DFT results

When RuAl2 (Fddd) is measured, the band gap is 0.3 eV (polycrystal, 95% dense, Arrhenius fit of resistivity above 500 K). According to HSE06, RuAl2 (Fddd) has a computed largest eigenvalue gap in the neighborhood of the Fermi level of 0.612 eV and a computed HOMO-LUMO gap of 0.612 eV. At the HSE06 level, a neutral B interstitial in MoCuAl10 (P-1) (36-atom cell, from the pure elements) (remark: doubtful: it includes the strain energy of another functional's geometry) shows a formation enthalpy of 1.1 eV.